{"compound": "CuMnO₂", "space_group": "No. 2", "system": "+4.5% isotropic strain within the (001) plane", "method": "PBEsol", "longest distance from Mn to its first shell of neighbours [Å]": 1.953, "strain normal to the (001) plane [%]": -2.464}
{"compound": "antifluorite magnesium plumbide", "system": "at the lattice parameters of Mg₂Sn", "method": "PET-OMat-S (machine-learned potential)", "remark": "without LO-TO splitting", "top optical phonon [cm-1]": 209}
{"compound": "Bi2RuFeO6", "space_group": "Pmm2", "method": "LDA", "remark": "doubtful", "density of states within about 0.2 eV of the Fermi level [states/eV per atom]": 0.428, "spin polarisation near the Fermi level [%]": -53.44, "largest spin moment on one atom [μB]": 3.509}
{"compound": "Fe₂Co₂PdNi₃", "space_group": "No. 25", "system": "+3% shear deformation between [100] and [010]", "method": "EAM (force field)", "energy relative to the unstrained cell [meV/atom]": 3.125, "shear stress [GPa]": 2.846}
{"compound": "PtNi₄", "space_group": "No. 166", "system": "+1% isotropic strain within the (0001) plane", "method": "PBE", "lattice constant a [Å]": 2.640, "lattice constant c [Å]": 30.63, "density [g/cm³]": 11.58, "mean distance to the nearest neighbour [Å]": 2.502, "shortest distance from Pt to its first shell of neighbours [Å]": 2.640, "longest distance from Pt to its first shell of neighbours [Å]": 2.663}
{"compound": "Au₂AlSn", "space_group": "No. 187", "system": "uniaxial strain ∥ [0001]: -2.25%, transverse dimensions constant", "method": "PW91", "density of states within about 0.2 eV of the Fermi level [states/eV per atom]": 0.291, "mean Fermi velocity [10⁵ m/s]": 10.61, "energy relative to the unstrained cell [meV/atom]": 5.724, "uniaxial stress, positive in tension [GPa]": -3.888}
{"compound": "tetragonal yttrium oxyfluoride", "method": "r2SCAN", "energy of formation [eV/atom]": -4.2, "experiment": "YOF (R-3m): formation enthalpy = -1235 kJ/mol (powder, 298 K, oxide melt drop solution calorimetry)"}
{"compound": "NbZrCN", "space_group": "No. 160", "system": "pressure: 2.5 GPa", "method": "LAK", "density of states within about 0.2 eV of the Fermi level [states/eV per atom]": 0.318, "mean Fermi velocity [10⁵ m/s]": 6.802}
{"compound": "Ba₃Ca", "space_group": "No. 225", "method": "LDA", "remark": "doubtful: it includes the strain energy of another functional's geometry", "energy of formation [eV/atom]": 0.1}
{"compound": "Ti₈C₅", "space_group": "No. 166", "method": "r2SCAN", "lattice constant a [Å]": 6.128, "lattice constant c [Å]": 14.86, "density [g/cm³]": 4.566, "mean distance to the nearest neighbour [Å]": 2.114, "experiment": "a = 6.115, c = 14.9 Å (trigonal ordered)"}
{"compound": "WS3", "space_group": "Pm-3m", "system": "+4.5% biaxial strain in the (001) plane, other dimensions held", "method": "SevenNet-0 (machine-learned potential)", "lowest optical phonon at the zone centre (negative if imaginary) [cm⁻¹]": -279.1}
{"compound": "L10 CoPd", "system": "(001) plane strained biaxially by +2%, remaining dimensions unchanged", "method": "vdW-DF", "density of states within about 0.2 eV of the Fermi level [states/eV per atom]": 1.374, "mean Fermi velocity [10⁵ m/s]": 2.967, "spin polarisation near the Fermi level [%]": -81.56, "largest spin moment on one atom [μB]": 1.892, "experiment": "unstrained CoPd (phase not stated): ordered moment = 2 μB (for Co, neutron diffraction)"}